Simulation summary

Formula  Symmetry  Case  observed  Method  Remark  Result
bcc Fe  -  parallel spins  Fe (Im-3m): saturation moment per atom = 2.22 μB (from saturation magnetisation)  WC  -  magnetic moment 2.10 μB per atom
Co4Ga3Ge  P4/mmm  -  -  DFT (PBEsol)  -  volume per atom 11.6 Å^3/atom
Ge3S2Te4  No. 156  -  -  MS-PBEl  -  DOS near EF (about ±0.2 eV) 0.656 states/eV per atom
Ga2AlN2Sb  P63mc  at 0.5 GPa  -  rev-vdW-DF2  doubtful  DOS near EF (about ±0.4 eV) 0.203 states/eV per atom
Hf2ZrSnO8  P-42m  -  -  DFT (PBEsol)  -  median optical transition energy 8.376 eV
Na2HfF6  P-31m  -  -  r2SCAN meta-GGA  -  effective mass of electrons 0.59 m₀
Ag2HgGeO4  No. 40  -  -  MACE-MPA-0 (machine-learned potential)  -  volume per atom 16.1 Å^3/atom
MoZrTi2O8  No. 89  4.5 GPa  -  HSE06 hybrid DFT  -  calculated band gap 1.77 eV
ReAu3Cu  No. 15  -3% (100) biaxial strain, out-of-plane dimension fixed  -  N12  -  magnetic moment 0.00 μB per atom
TiVCSi  No. 164  uniaxial strain ε = -1.6% along [0001]  -  r2SCAN meta-GGA  -  average strain perpendicular to the loading direction 0.491 %
Zr4Co  No. 72  -  -  EAM (force field)  without LO-TO splitting  ω_max(Γ) 251 cm⁻¹
Co4RuAl3  No. 99  -  -  r2SCAN meta-GGA  -  magnetic moment 0.85 μB per atom
Pb2VMo2Se10  No. 164  in the unit cell of Sn2VMo2Se10  -  PBEsol+DMFT  -  maximum long-time d-shell magnetic moment in the paramagnetic phase 1.486 Bohr magnetons; largest instantaneous d-electron local moment 2.216 Bohr magnetons; quasi-particle mass in units of the bare band mass 1.594
TlCdF3  Pm-3m  -  -  HSE06 hybrid DFT  -  calculated Eg (direct) 5.539 eV; median optical transition energy 9.182 eV
RuNi4Al5  No. 123  -  -  LAK  doubtful: it includes the strain energy of another functional's geometry  heat of formation -0.65 eV/atom
FePdNi  I4mm  -  -  DFT (PBEsol)  -  heat of formation -0.03 eV/atom
HfMn2AsP  No. 129  -  -  DFT (PBEsol)  -  heat of formation -0.64 eV/atom
NaAg3TiTe4  P-43m  -  -  DFT (PBEsol)  -  effective mass of electrons 1.49 m₀
C10H2CuF12O4  No. 2  4 GPa  -  rVV10  -  magnetic moment 0.03 μB per atom
LiMgSc8Ag2Zn4  P2/m  -  -  r2SCAN meta-GGA  -  heat of formation -0.27 eV/atom
Ta4MoTe10  No. 160  -  -  r²SCAN+rVV10  -  DOS near EF (about ±0.4 eV) 0.550 states/eV per atom
wurtzite-stannite Cu2ZnSiSe4  -  0.5 GPa  Cu2ZnSiSe4 (orthorhombic, wurtzite-derived, Pmn21) at ambient pressure: band gap = 2.2 eV  HSE12  -  calculated band gap 2.11 eV
BaTi2O5  No. 62  -  BaTi2O5 (C2): optical gap = 3.4 eV (roughly, at an unstated temperature, from the optical absorption edge, on a single crystal)  GW (G₀W₀@r²SCAN)  -  calculated band gap 4.85 eV
Mn2N  No. 162  magnetic moments in a 120° arrangement  Mn2N (orthorhombic, Pbcn): ordered moment = 1.6 μB (for Mn, 120 K)  r2SCAN meta-GGA  -  DOS near EF (about ±0.2 eV) 0.476 states/eV per atom; largest atomic spin magnetic moment 3.036 Bohr magnetons
TlCrIO6  No. 5  up-up-down magnetic order  -  PBEsol+U  -  largest atomic spin magnetic moment 1.740 Bohr magnetons; ΔE relative to the FM-initialised state -10.42 meV per Cr atom
GeTa4C4Sn  No. 82  -  -  MGGAC  -  DOS near EF (about ±0.2 eV) 0.504 states/eV per atom
CuCr5Se8  No. 216  ε_biax = -2.4% in the (001) plane  -  r²SCAN-L  -  DOS near EF (about ±0.4 eV) 0.274 states/eV per atom; spin polarization around the Fermi energy 92.64 %; largest atomic spin magnetic moment 3.416 Bohr magnetons
Rh2MnIn  No. 123  -  -  DFT (PBEsol)  -  heat of formation -0.26 eV/atom
Zn4Pb3Se3Te4  No. 160  -  -  vdW-DF-C09  doubtful: it includes the strain energy of another functional's geometry  heat of formation -0.26 eV/atom
Cu9In2Ge  No. 123  -  -  PET-OMAD-S (machine-learned potential)  -  volume per atom 13.2 Å^3/atom
ZrS2  No. 166  -  ZrS2 (hexagonal, P-3m1): density = 3.82 g/cm³ (theoretical density)  r²SCAN+D3(BJ)  -  volumetric mass density 3.702 g/cm³; average distance from each atom to its closest neighbor 2.563 Å; unit cell dimension a 3.674 Å; c-axis lattice parameter 17.88 Å; mean bond length between the S site and its 3 nearest neighbours 2.563 Å
nevskite (BiSe)  -  uniaxial strain ε = +1.5% along [1-100]  -  SevenNet-l3i5+D3(BJ) (machine-learned potential)  -  strain energy 0.627 meV/atom; tension-positive uniaxial stress 0.471 GPa